DFT results

Within r2SCAN+rVV10, the lead oxide PbO [#132] is found to have a theoretical band-gap energy of 0.66 eV. Experimentally, PbO (tetragonal alpha-PbO, P4/nmm) has a band gap of 1.9 eV (optical measurement). Mn2As2O7 [#5] was studied in r²SCAN, where its crystallographic density D_x equals 4.45 g/cm³, its signed distance to the hull of all other phases (positive above) equals 30 meV atom⁻¹ and its E_coh per atom equals 4.56 eV per atom. Rb3Ti8O8N4 [R32] was studied in r²SCAN, where its net magnetic moment μ equals 0.00 μB/atom. Within r²SCAN, the (110) trirutile Ta2MgO6 surface is found to have a surface energy of 1.05 J m⁻². Within HSE06+D3, InSeO5H [#14] is found to have a V/N of 13.1 Å3/atom. SnZn2SiN4 [#33] was studied in r2SCAN+rVV10, where its modulus of rigidity equals 92 GPa and its Young modulus equals 236 GPa. A dilute solid solution of copper in Ti2HfMg2CN4 [#160] was studied in r²SCAN, where its Cu solution energy E_sol equals 3.20 eV, its solution enthalpy ΔH_sol of Cu at the solid solubility limit equals 3.31 eV, its relaxation volume of the Cu solute equals 8.5 Å^3 and its change in heat of solution ΔH_sol on going from the elemental reference to saturation equals 0.11 eV. Ge3MoTe3O2F16 [#5] was studied in DD-r2SCANH with spin-orbit coupling, where its theoretical band-gap energy equals 3.70 eV. The (201) surface of Ti-Re-Ga compound Ti2ReGa5 [#123] was studied in r²SCAN, where its surface energy equals 1.21 J m⁻². Within r²SCAN, CsBiO2 [C2/c] is found to have a bulk modulus B of 23 GPa. Within r2SCAN+rVV10, AsS2 [#4] is found to have a crystallographic density D_x of 3.39 g/cm³, a signed distance to the hull of all other phases (positive above) of 18 meV atom⁻¹ and an E_coh per atom of 3.20 eV per atom. The (201) surface of CdSb2O6 [P42/mnm] was studied in r²SCAN, where its surface energy equals 1.16 J m⁻².